Calculated properties

We ran rSCAN on ordered Ge0.5Sn0.5 (Fm-3m, cubic) and found that its density of states within about 0.2 eV of the Fermi level is 0.514 states/eV per atom and its mean Fermi velocity is 13.38 10⁵ m/s.
When Ti2Mo2C3 (R3m, rhombohedral) (+2% biaxial strain in the (0001) plane) is calculated with r2SCAN, the volume is 11.7 Å³/atom.
We ran MACE-MPA-0 (machine-learned potential) on ErTaO4 (erbium tantalate) (I-4m2, tetragonal) and found that its lowest optical phonon at the zone centre (negative if imaginary) is 37.19 cm⁻¹.
When CdZnTe2 (R3m) (at 0.5 GPa) is calculated with PBE0@PBE, the computed band gap is 2.08 eV.
When BaAlGeH (P3m1, trigonal) is calculated with PBEsol, the lattice constant a is 4.328 Å, the lattice constant c is 5.089 Å, the density is 4.785 g/cm³ and the mean distance to the nearest neighbour is 2.148 Å. Experimentally, BaAlGeH (P3m1) has a = 4.344 Å (295 K, powder X-ray diffraction).
We ran PET-OMat-S (machine-learned potential) on TaTiSi2 (Pmmm, orthorhombic) (remark: without LO-TO splitting) and found that its highest zone-center phonon frequency is 389 cm-1.
We ran optB88-vdW on V6FeNi (Pm-3, cubic) and found that its density of states within about 0.2 eV of the Fermi level is 0.869 states/eV per atom.
We ran PBE+U on EuFeCo4 (Immm) and found that its formation energy is 0.09 eV/atom.
When CoSb3 (cobalt triantimonide) (Im-3, cubic) is calculated with LAK, the computed band gap is 0.42 eV. Measurements on it find a band gap of 0.23 eV (skutterudite).
We ran PBE on LaAl2Zn2 (P-3m1, trigonal) and found that its computed band gap is 0.00 eV.
We ran CHGNet 0.3.0 (machine-learned potential) on VTa2NbO8 (Cmmm, orthorhombic) (-3% biaxial strain in the (010) plane) and found that its volume is 11.6 Å³/atom.
When BaGd2B18 (P4/mmm) is calculated with PBE+U, the largest spin moment on one atom is 6.890 μB.
When CdSiSeTe2 (R3m, rhombohedral) (-1.2% biaxial strain in the (0001) plane) is calculated with LDA, the energy relative to the unstrained cell is 2.380 meV/atom and the mean in-plane stress, positive in tension is -1.369 GPa.
We ran PBE+D3(BJ) on 4H-tin(IV) sulfide (P63mc, hexagonal) and found that its volume is 22.6 Å³/atom.
When C15 ScAl2 (Fd-3m, cubic) is calculated with SevenNet-l3i5 (machine-learned potential), the volume is 18.2 Å³/atom.
We ran PW91 on Be2Si (Fm-3m, cubic) (-1% biaxial strain in the (001) plane) and found that its computed band gap is 0.00 eV.
When CuZn5O6 (P3m1) (+0.75% shear strain between [11-20] and [0001]) is calculated with PBEsol, the largest spin moment on one atom is 0.232 μB, the energy relative to the unstrained cell is 0.064 meV/atom and the shear stress is 0.227 GPa.
When Zn4Se2STe (Pm, monoclinic) (-1.5% biaxial strain in the (010) plane) is calculated with PBEsol, the longest distance from S to its first shell of neighbours is 2.377 Å and the strain normal to the (010) plane is 1.182 %.
When ZnSiN2 (zinc silicon nitride) (P3m1, trigonal) is calculated with PET-OMat-S (machine-learned potential), the elastic constant C44 is 71.88 GPa, the Poisson's ratio (Hill average) is 0.268, the longitudinal speed of sound in a polycrystal is 7.731 km/s, the transverse speed of sound in a polycrystal is 4.352 km/s and the elastic Debye temperature is 652.8 K.
When Hf2ZrSnO8 (P1, triclinic) (+1.6% uniaxial strain along [001]) is calculated with vdW-DF-C09 (remark: doubtful), the hole mass (harmonic mean over directions) is 2.598 m_e.
When TiSiC2 (P63mc, hexagonal) (+3% biaxial strain in the (0001) plane, other dimensions held) is calculated with PBE (remark: doubtful), the hole mass (harmonic mean over directions) is 0.922 m_e.
We ran PBE on cubic cadmium indium sulfide and found that its lattice constant a is 11.02 Å, its density is 4.667 g/cm³ and its mean distance to the nearest neighbour is 2.595 Å. When it is measured, a = 10.854 Å (powder X-ray diffraction) and the density is 4.85 g/cm³ (cadmoindite).
We ran r2SCAN+rVV10 on CdCuO2 (P4/nmm, tetragonal) and found that its formation energy is -0.68 eV/atom.
When Li6CdCl8 (Fm-3m) is calculated with RPBE, the shear modulus (Hill average) is 12.97 GPa, the Young's modulus (Hill average) is 32.10 GPa, the elastic constant C11 is 31.52 GPa, the elastic constant C12 is 14.83 GPa and the elastic constant C44 is 17.43 GPa.
We ran PBE on B2 RhIn and found that its density of states within about 0.2 eV of the Fermi level is 0.589 states/eV per atom, its mean Fermi velocity is 3.942 10⁵ m/s, its Drude plasma energy (mean over directions) is 4.809 eV and its resistivity times mean free path, ρλ (mean over directions) is 12.22 10⁻¹⁶ Ω m².
We ran rev-vdW-DF2 on a sheet of SnGePCl and found that its electron affinity is 4.67 eV.
We ran PBE on Pb2BiTaS6 (C2/m, monoclinic) and found that its mean electron effective mass is 0.29 m_e.
We ran PBEsol on AuBiSe2 (P3m1, trigonal) (at 2 GPa) and found that its change in volume is -6.083 %.
We ran rev-vdW-DF2 on AlBN2 (P3m1) and found that its volume is 7.9 Å³/atom.
We ran GFN1-xTB (tight binding) on Ga3Al3P5As (Pmm2, orthorhombic) and found that its elastic Debye temperature is 380.1 K.
We ran PBE on K2ZnZrO4 (F-43m, cubic) (at 6 GPa) and found that its lattice constant a is 8.710 Å, its density is 3.004 g/cm³, its mean distance to the nearest neighbour is 2.305 Å, its shortest distance from O to its first shell of neighbours is 1.861 Å, its longest distance from O to its first shell of neighbours is 1.911 Å and its change in volume is -7.919 %.
We ran PET-OMAD-S (machine-learned potential) on ordered W0.5Mo0.5Si2 (P2, monoclinic) and found that its shear modulus (Hill average) is 134.6 GPa and its Young's modulus (Hill average) is 332.2 GPa.